Calculations on C20H16Br2 (space group P-1) (-0.8% biaxial strain in the (001) plane) with r²SCAN+rVV10 yield a mean electron effective mass of 1.45 electron masses.
Calculations on BeO (space group P42/mnm) with SCAN yield a mean electron effective mass of 0.58 electron masses.
With r2SCAN meta-GGA, we obtain for In₄P₂BiSb (space group Pmm2) (-0.5% uniaxial strain parallel to [100]) a volume of 30.9 Å³ per atom.
With r²SCAN+rVV10, we obtain for C₈H₁₂Cl₄N₄O₂V₂ (space group P1̄) a volume of 12.6 Å³ per atom. Experimentally, it has a volume of 13.76 Å³/atom (120 K, diffraction).
Calculations on Ba6CdBiSb (space group P-6) with r2SCAN meta-GGA yield a density of 5.237 g/cm³, a mean distance to the nearest neighbour of 3.623 Å, a lattice constant a of 9.276 Å, a lattice constant c of 5.392 Å and a mean distance from the Cd site to its 9 nearest neighbours of 3.704 Å.
With RS-DDH, we obtain for Lu₂C₃N₆ (space group C2/m) a calculated smallest direct gap of 4.430 eV.
Calculations on ZrNi₂Si₂ (space group I4/mmm) (biaxial ε∥ = -1%, (100) plane) with DFT-LDA yield a calculated band gap of 0.00 eV.
With DFT-LDA, we obtain for V₅Ru (space group P4/mmm) a density of states within about 0.2 eV of the Fermi level of 0.929 states/eV per atom.
Calculations on C₃I₃N₃ (space group R3̄c) (under 4.5 GPa) with rVV10 yield a mean electron effective mass of 0.78 electron masses.
With GFN1-xTB (tight binding), we obtain for GaAl₂P₃ (space group P3m1) (-0.8% uniaxial strain parallel to [0001]) an energy relative to the unstrained cell of 0.442 meV/atom and a uniaxial stress, positive in tension of -0.897 GPa.
With HSE06 hybrid DFT, we obtain for 84R-SiC a calculated smallest direct gap of 4.089 eV. In experiments on SiC (cubic, F-43m), the smallest direct gap is 6.0 eV (300 K).
Calculations on Cd₅OTe₄ (space group I4̄m2) (under 1 GPa) with HSE06 hybrid DFT yield a calculated smallest direct gap of 1.321 eV.